compound & symmetry & method & result & experiment \\
\hline
Ba2TbWO6 & C2/m, no. 12 & r2SCAN+U & electron effective mass m* 0.83 m_e & - \\
SrCrF6 & R-3, no. 148 & r2SCAN+U & bandgap pressure coefficient α_P -47.0 meV/GPa; calculated V(dE_g/dV) 0.59 eV; calculated logarithmic volume derivative of the minimum direct bandgap 0.30 eV; logarithmic derivative of the magnetic moment with respect to volume 0.01; bulk modulus B 12.6 GPa & - \\
Ti4VIr3 & Pmmm, no. 47 & r²SCAN & imaginary part of the interband dielectric function at 0.5 eV 59; imaginary part of the interband dielectric function at 0.75 eV 47; imaginary part of the interband dielectric function at 1 eV 43; imaginary part of the interband dielectric function at 1.25 eV 39; imaginary part of the interband dielectric function at 1.5 eV 38; imaginary part of the interband dielectric function at 2 eV 33 & - \\
CsPu2Cl6 & C2/m, no. 12 & r2SCAN+U & Pu–Cl nearest-neighbor distance 2.79 angstrom; Cs–Cl nearest-neighbor distance 3.50 angstrom & - \\
CrTiO4(SO4) & P1, no. 1 & r²SCAN & K/μ 1.81; v_l 4.71 km/s; transverse speed of sound 2.66 km/s; average acoustic velocity 2.96 km/s; Debye temperature θ_D 359 K; minimum lattice contribution to the thermal conductivity 0.93 W/m·K & - \\
Ag8Se6S & Pm-3, no. 200 & r2SCAN+rVV10 & electron effective mass m* 0.20 m_e & - \\
C12H19NNiSi & P-1, no. 2 & r2SCAN+rVV10 & nitrogen electric field gradient (V_zz) 2.89 ×10²¹ V/m²; EFG asymmetry parameter η at the N site 0.48; absolute value of the nuclear quadrupole coupling constant of nitrogen 1.43 MHz; highest zero-field quadrupole resonance frequency of the N nuclei 1.24 MHz; nickel electric field gradient (V_zz) -9.57 ×10²¹ V/m²; EFG asymmetry parameter η at the Ni site 0.25 & - \\
Fe3Se4 & C2/m & r²SCAN & imaginary part of the interband dielectric function at 0.5 eV 38; imaginary part of the interband dielectric function at 0.75 eV 16; imaginary part of the interband dielectric function at 1 eV 18; imaginary part of the interband dielectric function at 1.25 eV 15; imaginary part of the interband dielectric function at 1.5 eV 13; imaginary part of the interband dielectric function at 2 eV 13 & - \\
KNiScF6 & Imma, no. 74 & r2SCAN+U shifted to the HSE06 gap & static refractive index n(0) 1.43; optical dielectric constant 2.04; n at 589 nm 1.44; birefringence in the long-wavelength limit 0.025; birefringence at a wavelength of 589 nm 0.027; constringence 70 & - \\
La17Al4Ge9N33 & F-43m, no. 216 & r²SCAN & energy separation ΔE to the next valence band 0.04 eV & - \\
quadruple perovskite CaCu3Mn4O12 & - & r2SCAN+U & energy separation between the spin-up and spin-down valence band maxima 0.55 eV; opposite-spin conduction band edge above the CBM 1.37 eV & - \\
MgSe2 & P6_3/mmc, no. 194 & r2SCAN+rVV10 & calculated smallest direct gap 0.34 eV & - \\
MnPt5As & P4/mmm, no. 123 & r2SCAN+SOC & magnetocrystalline anisotropy K -1.66 MJ/m³; magnetocrystalline energy -1.1 meV per magnetic atom; spin part of the magnetisation 0.50 T & saturation moment per atom 0.5059 μB (tetragonal MgPt5As-type, powder, 1.8 K, field-dependent magnetisation) \\
Ti5Pt6Zn & Immm & r²SCAN & number of electrons in occupied 3d states per Ti atom 2.9; occupied Ti 3d band center relative to the Fermi level -2.35 eV; number of electrons in occupied 5d states per Pt atom 8.9; occupied Pt 5d band center relative to the Fermi level -4.24 eV; number of electrons in occupied 3d states per Zn atom 10; occupied Zn 3d band center relative to the Fermi level -7.61 eV & - \\
CuTiS2 & R3m, no. 160 & r²SCAN & mean atomic volume 16.3 A^3/atom & - \\
Sr2LaAg6 & P6/mmm, no. 191 & r²SCAN & reflectance at a wavelength of 450 nm 53 %; reflectance at a wavelength of 550 nm 62 %; reflectance at a wavelength of 633 nm 64 %; reflectance at a wavelength of 650 nm 63 % & - \\
CaMg2Al2 & I4/mmm, no. 139 & r²SCAN & imaginary part of the interband dielectric function at 3 eV 14; imaginary part of the interband dielectric function at 5 eV 2.9 & - \\
KTlAgCl3 & P2_1/m, no. 11 & r2SCAN+rVV10 & DOS-weighted average of E − E_VBM over occupied Ag 4d states -2.12 eV; number of electrons in occupied 3p states per Cl atom 5.6; DOS-weighted average of E − E_VBM over occupied Cl 3p states -1.81 eV & - \\
Li2Pu2Br7 & P-1, no. 2 & r2SCAN+rVV10 & effective mass of conduction electrons along a direction inclined 16° to the reciprocal lattice vector a* 47 m_e & - \\
La6P2NS3 & C2/m & r2SCAN+rVV10 & mean Bader basin volume V_Bader of La 22.2 Å³; mean Bader basin volume V_Bader of P 30.1 Å³; mean Bader basin volume V_Bader of N 19.2 Å³; mean Bader basin volume V_Bader of S 28.9 Å³ & - \\
Fr2Ga2SeS3 & P1, no. 1 & r2SCAN+rVV10 & Ga–S nearest-neighbor distance 2.28 angstrom; Ga–Se nearest-neighbor distance 2.41 angstrom; Fr–S nearest-neighbor distance 3.65 angstrom & - \\
BaRhSn & P2_13, no. 198 & r²SCAN & avg. Bader charge (Ba) 1.26 e; avg. Bader charge (Rh) -1.14 e; avg. Bader charge (Sn) -0.12 e & - \\
CsIn5Br6 & C2/m, no. 12 & r2SCAN+rVV10 & energy above hull (E_hull) 75 meV atom⁻¹; cohesive energy 2.80 eV per atom; density 4.56 g/cm³ & - \\
Zn2OSe & I-42d, no. 122 & r²SCAN & density-of-states mass of conduction electrons 0.14 m_e; conduction-band effective DOS at 300 K 1.3e+18 cm^-3; ΔE to next CB 2.51 eV; hole effective mass 1.9 m_e; valence-band density-of-states effective mass 5.1 m_e; valence band effective density of states N_v at 300 K 2.9e+20 cm^-3 & - \\